Calculated properties

| compound | space group | system | theory | remark | result | experiment |
|---|---|---|---|---|---|---|
| Al3NiS6 | R-3, no. 148 | - | PET-OMat-S (machine-learned potential) | - | volume 17.5 Å³/atom | - |
| BiFTe | P63mc, no. 186 | - | optB88-vdW | - | volume 27.8 Å³/atom | - |
| kagome FeGe | - | +2.4% uniaxial strain along [11-20] | AM05 | - | DOS near E_F (about ±0.2 eV) 0.889 states/eV per atom; degree of spin polarisation around E_F -60.43 %; largest local magnetic moment (spin contribution) 1.485 μ_B | unstrained FeGe (hexagonal, P6/mmm): ordered moment = 1.7 μB (for Fe, neutron diffraction) |
| Mo3S4 | R-3 | at 3 GPa | r2SCAN meta-GGA | - | volumetric change -3.643 % | - |
| IrLu3O | R-3c, no. 167 | - | r2SCAN meta-GGA | - | unit-cell edge length a 6.465 angstrom; lattice parameter c 15.49 angstrom; D_calc 13.03 g/cm3; average nearest-neighbor distance 2.404 angstrom | - |
| Al2Ba2O5 | P4/mmm, no. 123 | at 20 GPa | WC | - | calculated minimum vertical band gap 0.884 eV | - |
| Sb2TeY3 | P-3m1, no. 164 | - | TPSS | - | DOS near E_F (about ±0.2 eV) 0.299 states/eV per atom | - |
| C6H10S2 | P21/c, no. 14 | -0.75% biaxial strain in the (001) plane | rVV10 | doubtful | CBM effective mass 0.77 m_0 | - |
| C24H16 | P21, no. 4 | at 2 GPa | DFT-LDA | - | hole conductivity effective mass (directional harmonic mean) 2.218 m_0 | - |
| FeNi2Ta | P4/mmm, no. 123 | - | r2SCAN meta-GGA | - | volume 12.1 Å³/atom | - |
| A15 Mo3Sn | Pm-3n | - | WC | - | DOS near E_F (about ±0.2 eV) 0.571 states/eV per atom | - |
| CaLaSe2 | P4/mmm, no. 123 | - | PET-MAD-S 1.6 (machine-learned potential) | - | heat of formation -2.23 eV per atom | - |
| HgPbS2 | P3m1, no. 156 | - | DFT (PBEsol) | - | volume 26.0 Å³/atom | - |
| Al4As4GaInN2 | C2/m, no. 12 | - | vdW-DF-cx | - | DOS near E_F (about ±0.4 eV) 0.231 states/eV per atom | - |
| Cd3HgSe4 | Pm, no. 6 | -1.2% biaxial strain in the (100) plane | Stillinger-Weber (force field) | - | volume 27.3 Å³/atom | - |
| MgTaBi | P4/nmm | - | LAK | - | volume 23.4 Å³/atom | - |
| CaAuAs | P-6m2 | -1.2% uniaxial strain along [1-100] | DFT (PBEsol) | - | volume 22.2 Å³/atom | - |
| PSc4Se3 | I4/mmm, no. 139 | - | SevenNet-0 (machine-learned potential) | - | heat of formation -1.65 eV per atom | - |
| FScSe | C2/m, no. 12 | - | HSE06+D3(BJ) | - | calculated energy band gap 2.62 eV | - |
| FeMgPd6 | P4/mmm, no. 123 | +2% biaxial strain in the (001) plane | PET-OMat-S (machine-learned potential) | - | volume 15.3 Å³/atom | - |
| hexagonal CdS | - | +2% biaxial strain in the (10-10) plane | AM05 | - | calculated energy band gap 1.02 eV | unstrained CdS (P63mc): band gap = 2.42 eV |
| InMnGaCl6 | P312 | spins alternating (0001) planes | HSE06 hybrid DFT | - | magnetic moment per atom 0.00 μ_B/atom | - |
| Al3NbRu4 | Cmmm, no. 65 | - | DFT (PBEsol) | - | B_0 232 GPa | - |
| LiNbO3-type MgTiO3 | R3c | - | PET-MAD-S 1.6 (machine-learned potential) | - | volume 10.2 Å³/atom | MgTiO3 (R-3): volume = 10.26 Å³/atom (diffraction) |